## sulvanite-type copper niobium selenide
DFT-r2SCAN results
static dielectric constant: 7.2

## Bi2OS2 (P4/nmm)
r2SCAN+rVV10 results
static dielectric constant: 134.9

## BaB2P4 (C2)
r2SCAN+rVV10 results
static dielectric constant: 11.2

## SiNCl (Pmmn)
r2SCAN+D4 results
static dielectric constant: 6.4

## lithium fluoride (P6_3mc)
DFT-r2SCAN results
static dielectric constant: 4.1
experimental value: LiF (NaCl structure, Fm-3m): static permittivity = 9.27

## ScSF (C2/m)
r2SCAN+D4 results
static dielectric constant: 15.4

## lanthanum oxybromide (P4/nmm)
DFT-PBEsol results
static dielectric constant: 15.4
experimental value: LaOBr (tetragonal layered, P4/nmm): static permittivity = 9 (nanostructure, along c, 300 K, Dirac point shift in dual-gated graphene field-effect devices)

## Rb2Ga12Se13 (P-6)
r2SCAN+rVV10 results
static dielectric constant: 7.5

## beta-strontium cyanamide
DFT-HSE06 results
static dielectric constant: 7.6

## lithium metavanadate (R3c)
r2SCAN+rVV10 results
static dielectric constant: 19.5
experimental value: LiVO3 (C2/c): static permittivity = 20 (single crystal, along Z)

## Li2BeSe2 (Ibam)
r2SCAN+rVV10 results
static dielectric constant: 8.4

## LiRaBr3 (R-3c)
r2SCAN+rVV10 results
static dielectric constant: 14.0